Calculated properties

* Na2MgTiTe4 in P2/m: r²SCAN V/N 27.9 Å^3/atom
* Ag2SiSe3 in Cmc21: PBEsol V/N 23.9 Å^3/atom
* tetragonal Cs2PoI6 in I4/m, (001) plane strained biaxially by +3%: PET-MAD-S 1.6 (machine-learned potential) V/N 48.7 Å^3/atom; vs lab value: unstrained Cs2PoI6 (Fm-3m): volume = 45.52 Å³/atom (diffraction)
* B5N2SbPAs in Cm: PBEsol V/N 10.4 Å^3/atom
* tetragonal BaLaCuO4 in I4mm: r²SCAN+D4 V/N 13.9 Å^3/atom
* orthorhombic CdZnSSe in Pmm2, (001) plane strained biaxially by -1.2%: PBEsol V/N 23.2 Å^3/atom
* tetragonal Cr5FeIr2N2 in I4/mmm: HSE06 (remark: doubtful) V/N 13.0 Å^3/atom
* cubic IrAg7 in Fm-3m, (001) plane strained biaxially by +1.5%: PBEsol V/N 16.3 Å^3/atom
* orthorhombic AgTlSe in Pnma, (010) plane strained biaxially by -0.8%: PET-OMAD-S (machine-learned potential) V/N 23.3 Å^3/atom; vs lab value: unstrained AgTlSe (Pnma): volume = 25.11 Å³/atom (diffraction)
* monoclinic AlGaP2O8 in C2: LDA V/N 13.7 Å^3/atom
* tetragonal Mn2AuGe in P4/mmm: HSE03 V/N 17.0 Å^3/atom
* rhombohedral TiTeH2 in R-3m: r²SCAN+rVV10 V/N 12.9 Å^3/atom
* YInN2 in Pmn21: PBEsol V/N 16.6 Å^3/atom
* monoclinic Mg2Sb2Se3SI2 in Cm: r²SCAN+SOC V/N 27.7 Å^3/atom
* monoclinic Li3Tl2Br5 in C2/m, (001) plane strained biaxially by +1%: optB88-vdW V/N 27.9 Å^3/atom
* orthorhombic V6Cr3Mo in Amm2: r²SCAN V/N 12.8 Å^3/atom